Q: What does DFT-r2SCAN give for TiO in P-62m (ε_biax = -0.8% in the (10-10) plane)?
A: The c lattice constant is 2.845 Å, the calculated density is 5.224 g/cc, the mean NN distance is 2.001 Å, the distance from titanium to the closest atom in its first coordination shell is 1.956 Å, the distance from Ti to its farthest first-shell neighbor is 2.092 Å and the strain perpendicular to the (10-10) plane is 0.553 %.
Experiment gives unstrained TiO (P-62m) a = 4.994, c = 2.877 Å (single crystal, X-ray diffraction). Experiment gives unstrained TiO (phase not stated) a density of 4.95 g/cm³ (cubic).

Q: What does TM give for PoAl2S4 in I4/m (remark: doubtful)?
A: The electron effective mass m* is 1.23 m_e.

Task: estimate the DFT-r2SCAN result for ordered CsK0.5Rb0.5Te in P-4m2.
Answer: electron effective mass m* 0.33 m_e

Task: estimate the DFT-PBEsol result for K2GaF5 in P4/mmm.
Answer: V/N 17 Å³/atom